DFT results

Formula & Symmetry & Functional & Remark & Result & expt. \\
\hline
tetragonal LaIn$_{2}$Sn & P4/mmm & PET-MAD-S 1.6 (machine-learned potential) & - & Voigt–Reuss–Hill shear modulus 25.49 GPa; Young's modulus E in the Hill approximation 63.69 GPa; elastic constant C$_{11}$ 74.24 GPa; elastic constant C$_{12}$ 34.57 GPa; elastic constant C$_{13}$ 25.95 GPa; elastic constant C$_{33}$ 62.55 GPa & - \\
cubic SrZrO$_{3}$ & Pm-3m & SevenNet-0 (machine-learned potential) & - & Voigt–Reuss–Hill shear modulus 86.14 GPa; Young's modulus E in the Hill approximation 218.7 GPa; elastic constant C$_{11}$ 313.9 GPa; elastic constant C$_{12}$ 80.34 GPa; elastic constant C$_{44}$ 70.16 GPa; Poisson's ratio (Voigt–Reuss–Hill average) 0.270 & SrZrO3 (Pnma): Poisson's ratio 0.25; SrZrO3 (perovskite, Pnma): Young's modulus 170 GPa \\
tetragonal WTeO$_{6}$ & P4mm & PBEsol & - & Voigt–Reuss–Hill shear modulus 121.0 GPa; Young's modulus E in the Hill approximation 302.7 GPa; elastic constant C$_{11}$ 375.7 GPa; elastic constant C$_{12}$ 221.3 GPa; elastic constant C$_{13}$ 55.79 GPa; elastic constant C$_{33}$ 419.4 GPa & - \\
trigonal Cd$_{4}$SSe$_{2}$Te & P3m1 & PET-OMAD-S (machine-learned potential) & - & Voigt–Reuss–Hill shear modulus 15.01 GPa; Young's modulus E in the Hill approximation 40.87 GPa; elastic constant C$_{11}$ 69.42 GPa; elastic constant C$_{12}$ 42.04 GPa; elastic constant C$_{13}$ 34.37 GPa; elastic constant C$_{33}$ 83.39 GPa & - \\
cubic NiAs$_{2}$ & Fm-3m & MACE-MPA-0 (machine-learned potential) & - & Voigt–Reuss–Hill shear modulus 20.71 GPa; Young's modulus E in the Hill approximation 58.74 GPa; elastic constant C$_{11}$ 168.1 GPa; elastic constant C$_{12}$ 95.85 GPa; elastic constant C$_{44}$ 14.01 GPa; Poisson's ratio (Voigt–Reuss–Hill average) 0.418 & - \\
alpha-CsPbBr$_{3}$ & - & CHGNet 0.3.0 (machine-learned potential) & - & Voigt–Reuss–Hill shear modulus 3.25 GPa; Young's modulus E in the Hill approximation 9.20 GPa; elastic constant C$_{11}$ 28.73 GPa; elastic constant C$_{12}$ 13.50 GPa; elastic constant C$_{44}$ 1.68 GPa; Poisson's ratio (Voigt–Reuss–Hill average) 0.417 & C44 2.45 GPa (at 420 K, by inelastic neutron scattering, on a single crystal); CsPbBr3 (Pnma): Young's modulus 15.8 GPa \\
tetragonal Ga$_{3}$As$_{2}$Sb & I-4m2 & PET-OMAD-S (machine-learned potential) & - & Voigt–Reuss–Hill shear modulus 33.88 GPa; Young's modulus E in the Hill approximation 84.88 GPa; elastic constant C$_{11}$ 108.5 GPa; elastic constant C$_{12}$ 22.04 GPa; elastic constant C$_{13}$ 42.02 GPa; elastic constant C$_{33}$ 85.41 GPa & - \\
BaSrHf2O6 & Fm-3m & SevenNet-0 (machine-learned potential) & - & Voigt–Reuss–Hill shear modulus 98.19 GPa; Young's modulus E in the Hill approximation 245.9 GPa; elastic constant C$_{11}$ 322.1 GPa; elastic constant C$_{12}$ 86.96 GPa; elastic constant C$_{44}$ 87.03 GPa; Poisson's ratio (Voigt–Reuss–Hill average) 0.252 & - \\
stishovite (SiO$_{2}$) & P4$_{2}$/mnm & LDA & - & Voigt–Reuss–Hill shear modulus 219.9 GPa; Young's modulus E in the Hill approximation 534.5 GPa; elastic constant C$_{11}$ 450.8 GPa; elastic constant C$_{12}$ 225.9 GPa; elastic constant C$_{13}$ 192.4 GPa & shear modulus 220 GPa (stishovite (rutile structure), 298 K, isotropic average), Young's modulus 536.2 GPa (stishovite), C11 453 GPa (stishovite (rutile structure), 298 K), C12 211 GPa (stishovite (rutile structure), 298 K), C13 203 GPa (stishovite (rutile structure), 298 K) \\
S1 Se1 Sn4 Te2 & #12 & PET-OMAD-S (machine-learned potential) & - & Voigt–Reuss–Hill shear modulus 21.86 GPa; Young's modulus E in the Hill approximation 57.03 GPa; Poisson's ratio (Voigt–Reuss–Hill average) 0.304; isotropic aggregate V$_{P}$ 3.520 km/s; polycrystalline shear wave velocity 1.867 km/s; θ$_{D}$^el 205.0 K & - \\
orthorhombic KCNTe & Pbcm & PET-OMAD-S (machine-learned potential) & - & Voigt–Reuss–Hill shear modulus 6.47 GPa; Young's modulus E in the Hill approximation 16.51 GPa; Poisson's ratio (Voigt–Reuss–Hill average) 0.277; isotropic aggregate V$_{P}$ 2.567 km/s; polycrystalline shear wave velocity 1.427 km/s; θ$_{D}$^el 161.4 K & - \\
rhombohedral MgAl$_{2}$O$_{4}$ & R3m & rigid-ion Morse (force field) & - & Voigt–Reuss–Hill shear modulus 89.37 GPa; Young's modulus E in the Hill approximation 235.3 GPa; energy difference ΔE with respect to the Imma phase 35.86 meV/atom & MgAl2O4 (spinel, Fd-3m): shear modulus 109 GPa, Young's modulus 280 GPa (approximate, transparent ceramic) \\
orthorhombic RuPd$_{2}$Pt$_{3}$Si$_{3}$ & Amm2 & PET-OMat-S (machine-learned potential) & - & Voigt–Reuss–Hill shear modulus 64.84 GPa; Young's modulus E in the Hill approximation 175.0 GPa; Poisson's ratio (Voigt–Reuss–Hill average) 0.350; isotropic aggregate V$_{P}$ 4.763 km/s; polycrystalline shear wave velocity 2.290 km/s; θ$_{D}$^el 313.1 K & - \\
hexagonal Hf$_{6}$FeTeS & P-6 & PET-OMat-S (machine-learned potential) & - & Voigt–Reuss–Hill shear modulus 53.33 GPa; Young's modulus E in the Hill approximation 139.1 GPa; elastic constant C$_{11}$ 169.9 GPa; elastic constant C$_{12}$ 88.48 GPa; elastic constant C$_{13}$ 87.38 GPa; elastic constant C$_{33}$ 199.0 GPa & - \\
tetragonal ordered AlP$_{0.8}$Sb$_{0.2}$ & I-4 & GFN1-xTB (tight binding) & - & Voigt–Reuss–Hill shear modulus 33.92 GPa; Young's modulus E in the Hill approximation 87.33 GPa; elastic constant C$_{11}$ 106.7 GPa; elastic constant C$_{12}$ 45.57 GPa; elastic constant C$_{13}$ 53.15 GPa; elastic constant C$_{33}$ 98.45 GPa & - \\
ZrSi5N8 & I-4 & GFN1-xTB (tight binding) & - & Voigt–Reuss–Hill shear modulus 59.39 GPa; Young's modulus E in the Hill approximation 161.7 GPa; elastic constant C$_{11}$ 249.5 GPa; elastic constant C$_{12}$ 183.8 GPa; elastic constant C$_{13}$ 160.9 GPa & - \\
Sc3InGa2N6 & C2 & PET-MAD-S 1.6 (machine-learned potential) & - & Voigt–Reuss–Hill shear modulus 118.2 GPa; Young's modulus E in the Hill approximation 299.4 GPa; Poisson's ratio (Voigt–Reuss–Hill average) 0.267; isotropic aggregate V$_{P}$ 7.863 km/s; polycrystalline shear wave velocity 4.435 km/s; θ$_{D}$^el 662.5 K & - \\
tetragonal MgAg$_{2}$SiSe$_{4}$ & I-4 & MACE-MPA-0 (machine-learned potential) & - & Voigt–Reuss–Hill shear modulus 12.92 GPa; Young's modulus E in the Hill approximation 35.50 GPa; elastic constant C$_{11}$ 62.70 GPa; elastic constant C$_{12}$ 42.23 GPa; elastic constant C$_{13}$ 39.83 GPa; elastic constant C$_{33}$ 55.42 GPa & - \\
monoclinic Ti$_{5}$SnN$_{6}$ & C2/m & PET-MAD-S 1.6 (machine-learned potential) & - & Voigt–Reuss–Hill shear modulus 165.3 GPa; Young's modulus E in the Hill approximation 407.9 GPa & - \\
isoferroplatinum (Pt$_{3}$Fe) & - & EAM (force field) & not the ground state & Voigt–Reuss–Hill shear modulus 78.42 GPa; Young's modulus E in the Hill approximation 214.8 GPa; elastic constant C$_{11}$ 346.4 GPa; elastic constant C$_{12}$ 239.4 GPa; elastic constant C$_{44}$ 101.3 GPa & - \\
orthorhombic MgCuP & Pnma & PBE & - & Voigt–Reuss–Hill shear modulus 47.95 GPa; Young's modulus E in the Hill approximation 123.0 GPa; Poisson's ratio (Voigt–Reuss–Hill average) 0.282; isotropic aggregate V$_{P}$ 6.000 km/s; polycrystalline shear wave velocity 3.305 km/s; θ$_{D}$^el 444.9 K & - \\
MgCdSSe & R3m & LDA & - & Voigt–Reuss–Hill shear modulus 42.54 GPa; Young's modulus E in the Hill approximation 108.4 GPa; elastic constant C$_{11}$ 137.0 GPa; elastic constant C$_{12}$ 48.85 GPa; elastic constant C$_{13}$ 55.22 GPa & - \\
trigonal ordered In$_{0.75}$Ga$_{0.25}$Sb & P3m1 & PET-OMAD-S (machine-learned potential) & - & Voigt–Reuss–Hill shear modulus 20.07 GPa; Young's modulus E in the Hill approximation 52.01 GPa; elastic constant C$_{11}$ 69.72 GPa; elastic constant C$_{12}$ 31.74 GPa; elastic constant C$_{13}$ 23.36 GPa; elastic constant C$_{33}$ 85.00 GPa & - \\
trigonal YNdO$_{3}$ & P3m1 & MACE-MPA-0 (machine-learned potential) & - & Voigt–Reuss–Hill shear modulus 30.95 GPa; Young's modulus E in the Hill approximation 86.03 GPa; elastic constant C$_{11}$ 211.2 GPa; elastic constant C$_{12}$ 133.0 GPa; elastic constant C$_{13}$ 93.63 GPa; elastic constant C$_{33}$ 149.3 GPa & - \\
orthorhombic ZrS$_{2}$ & Pca2$_{1}$ & PET-OMAD-S (machine-learned potential) & - & Voigt–Reuss–Hill shear modulus 40.05 GPa; Young's modulus E in the Hill approximation 104.9 GPa; energy difference ΔE with respect to the Fm-3m phase -161.6 meV/atom; Poisson's ratio (Voigt–Reuss–Hill average) 0.310; isotropic aggregate V$_{P}$ 5.735 km/s; polycrystalline shear wave velocity 3.011 km/s & - \\
trigonal Ga$_{2}$AlSb$_{3}$ & P3m1 & PBE & - & Voigt–Reuss–Hill shear modulus 27.07 GPa; Young's modulus E in the Hill approximation 67.36 GPa; elastic constant C$_{11}$ 83.89 GPa; elastic constant C$_{12}$ 25.62 GPa; elastic constant C$_{13}$ 20.62 GPa; elastic constant C$_{33}$ 93.45 GPa & - \\
NbPt2Si3 & Pmc21 & PET-OMat-S (machine-learned potential) & - & Voigt–Reuss–Hill shear modulus 77.21 GPa; Young's modulus E in the Hill approximation 200.2 GPa; Poisson's ratio (Voigt–Reuss–Hill average) 0.297; isotropic aggregate V$_{P}$ 5.150 km/s; polycrystalline shear wave velocity 2.769 km/s; θ$_{D}$^el 368.4 K & - \\
tetragonal TaMoC$_{2}$ & P4/mmm & PET-OMat-S (machine-learned potential) & - & Voigt–Reuss–Hill shear modulus 162.1 GPa; Young's modulus E in the Hill approximation 416.7 GPa; elastic constant C$_{11}$ 538.2 GPa; elastic constant C$_{12}$ 264.5 GPa; elastic constant C$_{13}$ 168.6 GPa; elastic constant C$_{33}$ 630.1 GPa & - \\
tetragonal InAl$_{2}$Bi$_{3}$ & I-4m2 & PBE & doubtful & Voigt–Reuss–Hill shear modulus 19.26 GPa; Young's modulus E in the Hill approximation 49.12 GPa; elastic constant C$_{11}$ 65.38 GPa; elastic constant C$_{12}$ 17.00 GPa; elastic constant C$_{13}$ 27.01 GPa; elastic constant C$_{33}$ 54.75 GPa & - \\
fcc Cu & - & SevenNet-l3i5 (machine-learned potential) & - & Voigt–Reuss–Hill shear modulus 40.25 GPa; Young's modulus E in the Hill approximation 111.2 GPa; elastic constant C$_{11}$ 182.6 GPa; elastic constant C$_{12}$ 141.7 GPa; elastic constant C$_{44}$ 63.26 GPa & shear modulus 45 GPa (291 K), Young's modulus 124 GPa (wire), C11 168.4 GPa (cubic, single crystal, 298 K), C12 121.4 GPa (fcc), C44 75.7 GPa (single crystal, 298 K) \\
orthorhombic ThAu & Cmcm & MACE-MPA-0 (machine-learned potential) & - & Voigt–Reuss–Hill shear modulus 15.22 GPa; Young's modulus E in the Hill approximation 43.14 GPa; Poisson's ratio (Voigt–Reuss–Hill average) 0.417; isotropic aggregate V$_{P}$ 2.816 km/s; polycrystalline shear wave velocity 1.063 km/s; θ$_{D}$^el 120.5 K & - \\
monoclinic InGa$_{4}$ScN$_{6}$ & Cm & PET-OMAD-S (machine-learned potential) & - & Voigt–Reuss–Hill shear modulus 72.31 GPa; Young's modulus E in the Hill approximation 188.8 GPa; Poisson's ratio (Voigt–Reuss–Hill average) 0.305; isotropic aggregate V$_{P}$ 6.664 km/s; polycrystalline shear wave velocity 3.528 km/s; θ$_{D}$^el 506.5 K & - \\